SnCd3S4 (Cmmm, orthorhombic), constrained to the SnGe3S4 lattice / GGA-PBEsol / mean density of states in a window of roughly ±0.2 eV centred on EF 0.144 states/eV per atom
Ta3VO10 (Pm), on the lattice of Ta3NbO10 / LDA / hole effective mass (harmonic mean over directions) 2.847 m_e
Na2TaAsO6 (R-3, rhombohedral) / GGA-PBEsol / hole effective mass (harmonic mean over directions) 2.173 m_e
chalcopyrite NaPN2 (I-42d, tetragonal), (001)-plane biaxial strain: -0.8% / GGA-PBEsol / length of lattice vector a 4.927 Å / unit-cell parameter c 7.081 Å / density ρ 3.168 g cm⁻³ / mean nearest-neighbour (NN) spacing 1.826 Å / shortest bond length from P to its first coordination sphere 1.641 Å / first-shell P bond distance (max.) 1.641 Å [measured: unstrained NaPN2 (I-42d): a = 4.972, c = 6.976 Å (diffraction)]
pyrochlore Lu2Ti2O7 / GGA-PBEsol / length of lattice vector a 9.977 Å / density ρ 7.459 g cm⁻³ / mean nearest-neighbour (NN) spacing 2.005 Å [measured: a = 10.011 Å, density = 7290 kg/m³]
HfS2, freestanding sheet / HSE / valence band maximum below the vacuum level 7.00 eV
Sb2FeNiS2 (Pm, monoclinic) / GGA-PBEsol (remark: doubtful) / mean density of states in a window of roughly ±0.2 eV centred on EF 0.672 states/eV per atom
BiGaS2Te (Imm2, orthorhombic) / r2SCAN0 / computed smallest valence-to-conduction band gap at the same k-point 2.809 eV
Nb6PbSn (Pm-3) / PET-OMAD-S (machine-learned potential) / Hill shear modulus 45.12 GPa / Hill-averaged Young's modulus 123.2 GPa / elastic stiffness constant C11 241.0 GPa / elastic stiffness constant C12 107.1 GPa / elastic stiffness constant C44 34.48 GPa
4H-ZnS (P63mc), +1.6% biaxial strain in the (0001) plane, other dimensions held / RPBE / computed Eg 2.28 eV [measured: unstrained ZnS (4H, P63mc): band gap = 3.85 eV]
Sr3HfZr2O9 (P4/mmm, tetragonal) / GGA-PBEsol / volume 14.0 A^3/atom
Sr2TiSnO6 (P4/mmm, tetragonal) / GGA-PBE / volume 13.1 A^3/atom
Ga2PAs (Pmn21, orthorhombic), uniaxial strain ε = +2.4% along [010] / GGA-PBE / computed Eg 1.01 eV [measured: unstrained GaP0.5As0.5 (alloy, F-43m): band gap = 2.05 eV]
CsCdF3 (Pm-3m) / LDA / lowest zone-centre optic mode frequency (negative when imaginary) 84.43 cm^-1
Ca2ZrFeO6 (Fm-3m, cubic), constrained to the Ba2ZrFeO6 lattice / GGA-PBE (remark: doubtful) / mean density of states in a window of roughly ±0.2 eV centred on EF 0.216 states/eV per atom / spin polarization around the Fermi energy 58.02 %
NdSn2Pb (P4/mmm, tetragonal) / GGA-PBE / mean density of states in a window of roughly ±0.2 eV centred on EF 1.748 states/eV per atom / spin polarization around the Fermi energy 69.69 % / maximum spin magnetic moment on a single atom 3.152 Bohr magnetons
kesterite-type Cu2ZnSnSe4, (001)-plane biaxial strain: +1.2% / GGA-PBEsol / strain energy Es 1.333 meV atom⁻¹ / mean in-plane stress σ∥ (positive = tensile) 0.833 GPa
SiSn (P63mc, hexagonal), relaxed from P63mc polymorph 2 / GGA-PBEsol / ΔHf 0.15 eV atom⁻¹
rock-salt GaN (Fm-3m, cubic), uniaxial strain ε = +0.8% along [111] / GFN1-xTB (tight binding) / strain energy Es 0.351 meV atom⁻¹ / uniaxial stress (tension positive) 1.278 GPa
CdSn2O3 (C2/m), -2.4% uniaxial strain along [010] / GGA-PBE / hole effective mass (harmonic mean over directions) 1.895 m_e / strain energy Es 4.548 meV atom⁻¹ / uniaxial stress (tension positive) -3.278 GPa
YSc2AlN4 (R3m, rhombohedral) / GGA-PBEsol (remark: doubtful: it includes the strain energy of another functional's geometry) / ΔHf -1.74 eV atom⁻¹
PdAuSn8 (C222, orthorhombic), uniaxial strain ε = +1.6% along [010] / GGA-PBE (remark: doubtful) / mean density of states in a window of roughly ±0.2 eV centred on EF 0.428 states/eV per atom
BaZnF4 (Cmc21) / r2SCAN+rVV10 / ΔHf -3.45 eV atom⁻¹
KYPdO3 (Imm2, orthorhombic) / revPBE / electron effective mass m* 0.49 m_e